Calculated properties

GaAl4As5 in I-4m2, tetragonal, +1% strain applied along the [110] axis | GFN1-xTB (tight binding) | energy relative to the unstrained cell: 0.340 meV/atom | uniaxial stress, positive in tension: 0.512 GPa
AuHSe in P-1, triclinic | rev-vdW-DF2 | bulk modulus: 14 GPa
Na3AuS2 in R32, rhombohedral | SG4 | energy of formation: -0.6 eV per atom
CBrAs in R3m, rhombohedral | rVV10 (remark: without LO-TO splitting) | top optical phonon: 1206 cm⁻¹
IrCo in Pm-3m, cubic | HSE06 (remark: not the ground state; without LO-TO splitting) | top optical phonon: 223 cm⁻¹
BaCa2Cu2Si2 in R-3m, rhombohedral | MACE-MPA-0 (machine-learned potential) | elastic constant C44: 11.81 GPa | Poisson's ratio (Hill average): 0.223 | longitudinal speed of sound in a polycrystal: 3.728 km/s | transverse speed of sound in a polycrystal: 2.227 km/s | elastic Debye temperature: 245.1 K
GeSiC in I-4m2, tetragonal, (001) in-plane biaxial strain of +3% | MACE-MPA-0 (machine-learned potential) (remark: doubtful: it relaxed to a cell whose proportions differ from the given one's by over 8%) | volume: 14 Å³ per atom
CaTaNbIr3 in I4/mmm | PBEsol+DMFT | largest lasting moment of a d shell in the paramagnet: 0.142 μB | largest instantaneous moment of a d shell: 1.714 μB | mass enhancement of the quasiparticles: 1.039
C18H10Cl2O2S2 in P-1, triclinic, -2.4% strain applied along the [100] axis | r2SCAN+D3(BJ) | computed smallest direct gap: 1.384 eV [observed: unstrained C18H10Cl2O2S2 (P-1): optical gap = 2.08 eV (295 K, optical spectroscopy)]
Ni4Mo3WS16 in C2, monoclinic | r²SCAN | density: 5.127 g/cm³ | mean distance to the nearest neighbour: 2.293 Å | lattice constant a: 10.24 Å | lattice constant b: 13.22 Å | lattice constant c: 7.702 Å | β of the conventional cell: 130.8 °
4H-ZnS in P63mc, -1% uniaxial strain along [1-100] | Stillinger-Weber (force field) | energy relative to the unstrained cell: 0.404 meV/atom | uniaxial stress, positive in tension: -0.678 GPa
PbZnSSe in P2/m, monoclinic | PET-OMAD-S (machine-learned potential) | lowest optical phonon at the zone centre (negative if imaginary): -129.8 cm⁻¹
Hf2TaSi2 in P4/mbm, tetragonal | PET-OMat-S (machine-learned potential) | elastic constant C44: 122.8 GPa | Poisson's ratio (Hill average): 0.238 | longitudinal speed of sound in a polycrystal: 5.184 km/s | transverse speed of sound in a polycrystal: 3.040 km/s | elastic Debye temperature: 388.1 K
L12 Fe3Ga | WC | orbital moment of the most magnetic element: 0.075 μB
Cu2ZrTe3 in P2_1/m, monoclinic | rVV10 | bulk modulus: 28 GPa
BaSrCu2S2F2 in P4mm, tetragonal | PBEsol | computed smallest direct gap: 1.604 eV